Computed values

Q: What does DFT (r2SCAN) give for Ca2NiPtP2 (Pmc21)?
A: The bulk elastic modulus is 99 GPa.

Q: What does DFT (r2SCAN) give for Zr4AlC3 (P63/mmc, #194)?
A: The bulk elastic modulus is 163 GPa.

Task: estimate the DFT (r2SCAN) result for Ta2CAs (P63/mmc, #194).
Answer: bulk elastic modulus 232 GPa

Q: What does DFT (r2SCAN) give for La2Ni2Ag (Cmmm, #65)?
A: The bulk elastic modulus is 64 GPa.

Task: estimate the DFT (r2SCAN) result for MgZr2Cu (P4mm, #99).
Answer: bulk elastic modulus 77 GPa

Q: What does r2SCAN+rVV10 give for Na2PdF4 (P21/c, #14)?
A: The bulk elastic modulus is 48 GPa.

Q: What does r2SCAN+U give for LiTiVO4 (P4322, #95)?
A: The bulk elastic modulus is 130 GPa.

Task: estimate the DFT-PBEsol result for VFe2B4 (Immm, #71).
Answer: bulk elastic modulus 310 GPa

Q: What does DFT (r2SCAN) give for La3BeInS7 (P63, #173)?
A: The bulk elastic modulus is 54 GPa.

Task: estimate the DFT (r2SCAN) result for ScOsB2 (Pnma, #62).
Answer: bulk elastic modulus 240 GPa

Q: What does DFT (r2SCAN) give for HfMnPt6 (Fm-3m, #225)?
A: The bulk elastic modulus is 235 GPa.

Q: What does DFT (r2SCAN) give for ScTiP (P4/nmm, #129)?
A: The bulk elastic modulus is 126 GPa.

Task: estimate the DFT (r2SCAN) result for Ti7S12 (P-1).
Answer: bulk elastic modulus 63 GPa

Task: estimate the DFT (r2SCAN) result for AlB2-type manganese diboride.
Answer: bulk elastic modulus 196 GPa
As measured, it has a bulk modulus of 169.9 GPa (powder, X-ray diffraction in a diamond anvil cell).

Task: estimate the r2SCAN+rVV10 result for CsAgPSe3 (P21/c, #14).
Answer: bulk elastic modulus 19 GPa

Q: What does r2SCAN+rVV10 give for AgMgGaSe3 (I-42d, #122)?
A: The bulk elastic modulus is 56 GPa.

Task: estimate the DFT (r2SCAN) result for CsCl-type TaMo.
Answer: bulk elastic modulus 242 GPa

Task: estimate the r2SCAN+U result for Zr15VO32 (P1).
Answer: bulk elastic modulus 202 GPa

Task: estimate the DFT (r2SCAN) result for W3B2 (P4/mbm, #127).
Answer: bulk elastic modulus 350 GPa

Q: What does DFT (r2SCAN) give for Ir2Pd3 (R-3m, #166)?
A: The bulk elastic modulus is 247 GPa.

Q: What does DFT-PBEsol give for CeNi2Si3 (I4/mmm, #139)?
A: The bulk elastic modulus is 146 GPa.

Task: estimate the DFT (r2SCAN) result for 312 MAX phase Hf3SnC2.
Answer: bulk elastic modulus 170 GPa

Q: What does r2SCAN+D4 give for Ta3Te4S2 (C2/m, #12)?
A: The bulk elastic modulus is 30 GPa.

Task: estimate the DFT (r2SCAN) result for Li2CuF4 (Pc, #7).
Answer: bulk elastic modulus 59 GPa

Q: What does DFT-PBEsol give for Hf6C (P-31m, #162)?
A: The bulk elastic modulus is 125 GPa.

Q: What does DFT (r2SCAN) give for RbAg3Al2 (Cmcm, #63)?
A: The bulk elastic modulus is 47 GPa.

Task: estimate the r2SCAN+rVV10 result for BiAuCl6 (P-1, #2).
Answer: bulk elastic modulus 19 GPa

Q: What does r2SCAN+rVV10 give for La3AgSiS7 (P63)?
A: The bulk elastic modulus is 69 GPa.

Q: What does DFT (r2SCAN) give for Mn3Cu (C2/m, #12)?
A: The bulk elastic modulus is 93 GPa.

Q: What does DFT (LDA) give for Ba5Ta4O15 (P-3m1, #164)?
A: The bulk elastic modulus is 140 GPa.

Q: What does DFT (r2SCAN) give for ThMn4Al8 (I4/mmm, #139)?
A: The bulk elastic modulus is 95 GPa.

Task: estimate the r2SCAN+U result for ScMoO3 (R-3).
Answer: bulk elastic modulus 194 GPa